DFT results

When CrF3 (R-3c) is measured, the density is 3.8 g/cm³ (rhombohedral) and the cohesive energy is 4.35 eV per atom (heats of formation). DFT (PBE) gives chromium trifluoride (#167) a D_calc of 3.61 g/cm³, a formation energy with respect to competing phases of -150 meV per atom and a cohesive energy of 4.55 eV per atom. r2SCAN+rVV10 predicts that Sr4BiBr5 (#71) has a first-stage gravimetric bromine release capacity of 38.9 %. r2SCAN+rVV10 gives TaO2Cl2 (Cmmm) a magnetic moment per atom of 0.0 μB/atom. hybrid DFT (HSE06) gives infinite-layer SrFeO2 a ΔEf of -2.2 eV per atom. DFT (r2SCAN) gives Heusler Pd2TiIn a magnetic moment per atom of 0.0 μB/atom. DFT (r2SCAN) gives LiCr3O8 (#146) (remark: the magnetic order is undecided) a magnetic moment per atom of 0.2 μB/atom. DFT (r2SCAN) predicts that GdRh3 (R-3m) has a magnetic moment per atom of 1.7 μB/atom. r2SCAN+rVV10 predicts that CuTe2Cl (#4) has a D_calc of 5.24 g/cm³ and a cohesive energy of 2.97 eV per atom. As measured, Li2MgSnSe4 (orthorhombic diamond-like, Pmn21) has a band gap of 2.62 eV (powder, 300 K, UV-vis-NIR diffuse reflectance). HSEsol gives Li2MgSnSe4 (#82) a computed energy gap of 2.8 eV. DFT (r2SCAN) gives elpasolite-type K2NaGaF6 (#225) a computed energy gap of 7.3 eV. In experiments on NiAl3 (Pnma), the density is 3.957 g/cm³ (X-ray). DFT (r2SCAN) predicts that NiAl3 (Cmcm) has a D_calc of 4.02 g/cm³, a formation energy with respect to competing phases of 47 meV per atom, a cohesive energy of 4.22 eV per atom and a N(EF) of 0.30 per eV per atom. DFT (r2SCAN) predicts that Y4MnFe3O12 (#14) has a mean atomic volume of 11 Å³/atom.